DFT results

| formula | space group | case | theory | remark | result | expt. |
|---|---|---|---|---|---|---|
| MoTaSi | P-62m | antimony substituting for silicon (SbSi) (6-fold site), site fraction 1/9 | optB88-vdW | - | density of states within about 0.4 eV of the Fermi level 0.370 states/eV per atom | - |
| ferroelectric lithium metatantalate | R3c | beryllium substituting for lithium (BeLi), site fraction 1/8 | r²SCAN | - | lattice constant a 5.094 Å; lattice constant c 13.90 Å; mean distance from the doped site to its 6 nearest neighbours 2.231 Å; change in volume per atom -1.119 % | - |
| CoYSb2 | P4/nmm | neutral vacant cobalt site (VCo), relative to the pure elements, supercell of 32 atoms | GGA-PBEsol | - | formation energy -0.10 eV | - |
| TaMn3 | P3m1 | neutral Ta vacancy (next to 12 Mn and 4 Ta), 36-atom cell | GAM | not the ground state; doubtful | density of states within about 0.4 eV of the Fermi level 1.041 states/eV per atom; spin polarisation near the Fermi level -11.49 %; net spin moment of the cell 31.22 μB; largest spin moment on one atom 3.474 μB | - |
| Ga3Pt4Sr2Si | C222 | zinc substituting for gallium (ZnGa) (4-fold site), site fraction 1/9 | optB88-vdW | - | density of states within about 0.4 eV of the Fermi level 0.439 states/eV per atom | - |
| AgPt9V2 | P4/mmm | iridium substituting for platinum (Ir_Pt) (site 1 of 4), site fraction 1/18 | PBEsol+DMFT | - | largest lasting moment of a d shell in the paramagnet 0.739 μB; largest instantaneous moment of a d shell 1.982 μB | - |
| NiFeB | Pnma | - | GGA-PBEsol | - | bulk modulus 268 GPa | - |
| tantalum(IV) selenide | Cm | - | rev-vdW-DF2 | - | volume 21.7 Å³ per atom | TaSe2 (P63/mmc): volume 21.58 Å³/atom (diffraction) |
| Pt2Co4MoTa | Amm2 | neutral tantalum on the platinum site (TaPt) (site 1 of 2), cell size N_atoms = 32 | BEEF-vdW | - | density of states within about 0.4 eV of the Fermi level 0.877 states/eV per atom; spin polarisation near the Fermi level -10.57 %; net spin moment of the cell 8.129 μB; largest spin moment on one atom 0.777 μB | - |
| WTa5 | Cmmm | (0 1 0) surface plane, film 13.8 angstroms in thickness | r²SCAN | - | surface energy 2.63 J/m² | - |
| NiPtBi2 | P-3m1 | (11-20) surface, 6.4 Å film | HSE | - | work function 4.52 eV | - |
| In6N5As | P3m1 | neutral vacant indium site (VIn) (site 6 of 6), cell size N_atoms = 36 | GGA-PBEsol | doubtful: the moment doesn't fit the electron count, so bands are partly filled on this k-mesh | net spin moment of the cell 1.376 μB; largest spin moment on one atom 0.322 μB | - |
| AlScY2O6 | P21/c | (0 1 0) surface plane, film 11.1 angstroms in thickness | GGA-PBEsol | - | ionization potential 6.12 eV | - |
| MoRu6 | - | (001) film, about 12 Å thick ({210} on the underlying cubic axes), with Fe for the outermost Ru | r²SCAN | - | density of states within about 0.2 eV of the Fermi level 1.006 states/eV per atom; spin polarisation near the Fermi level -8.91 %; largest spin moment on one atom 2.956 μB | - |
| Rb4TeSSe4 | Cm | - | PBE0 | - | calculated band gap 2.46 eV | - |
| In8Te3Se3S2 | Pm | neutral sulfur on the indium site (SIn) (site 8 of 8), cell size N_atoms = 32 | HSE06+D3(BJ) | - | calculated gap between filled and empty levels 0.484 eV; net spin moment of the cell 1 μB; largest spin moment on one atom 0.456 μB | - |
| AlGaNAs | P2221 | (1 1 0) surface plane, film 7.1 angstroms in thickness | TM | - | ionization potential 4.98 eV | - |
| Rb2TlInI4 | P2/m | Se substituting for I (next to 2 In, 3 Rb and 1 Tl), 1 in 16 | PET-OMat-S (machine-learned potential) | - | substitution energy 1.29 eV | - |
| SnHfS3Se | P-1 | bromine substituting for selenium (BrSe), site fraction 1/4 | SevenNet-l3i5+D3(BJ) (machine-learned potential) | - | substitution energy -0.70 eV | - |
| dinickel boride | I4/mcm | - | LDA | - | density of states within about 0.4 eV of the Fermi level 0.647 states/eV per atom | - |
| Mo5Ta | P-3m1 | - | rev-vdW-DF2 | doubtful: it includes the strain energy of another functional's geometry | formation energy -0.09 eV per atom | - |
| HgMgS2 | I-42d | neutral sulfur self-interstitial (S_i), relative to the pure elements, supercell of 40 atoms | GGA-PBEsol | - | formation energy 1.03 eV | - |
| Ga2Zn3Ag2 | C2/m | - | PET-OMAD-S (machine-learned potential) | doubtful: it relaxed to a cell whose proportions differ from the given one's by over 8% | volume 15.5 Å³ per atom | - |
| RhPtSi | F-43m | neutral Si vacancy, 48-atom cell | revTPSS | - | density of states within about 0.4 eV of the Fermi level 0.428 states/eV per atom | - |
| chalcopyrite CdSnAs2 | I-42d | Rh substituting for Sn, 1 in 8 | GGA-PBEsol | - | substitution energy 1.01 eV | - |
| Nb5SiAs2 | I4/mcm | (1 0 0) surface plane, film 10.0 angstroms in thickness | optB88-vdW | doubtful: it includes the strain energy of another functional's geometry | surface energy 1.98 J/m² | - |
| HgK2Cs2Sb2 | R-3m | (11-20) surface plane, film 6.1 angstroms in thickness | r²SCAN | - | surface energy 0.19 J/m² | - |
| In3YMg2 | Cmmm | - | GGA-PBEsol | - | density of states within about 0.2 eV of the Fermi level 0.424 states/eV per atom; shear modulus (Hill average) 34.98 GPa; Young's modulus (Hill average) 86.76 GPa; Poisson's ratio (Hill average) 0.240; longitudinal speed of sound in a polycrystal 4.199 km/s; transverse speed of sound in a polycrystal 2.455 km/s | - |
| InAuNi2 | I-4m2 | (1 0 0) surface plane, film 7.6 angstroms in thickness | HSE | - | work function 4.45 eV | - |
| Al2SrSe4 | Cccm | germanium substituting for aluminum (GeAl), site fraction 1/16 | optPBE-vdW | - | net spin moment of the cell 1 μB; largest spin moment on one atom 0.159 μB | - |
| Pd6YCa | P-6m2 | neutral vacant palladium site (VPd) (site 2 of 2), relative to the pure elements, supercell of 24 atoms | r2SCAN+SOC | - | formation energy 1.08 eV | - |
| In5PAs3Sb | Imm2 | (1 0 0) surface plane, film 8.7 angstroms in thickness | TM | - | calculated smallest direct gap 0.820 eV | - |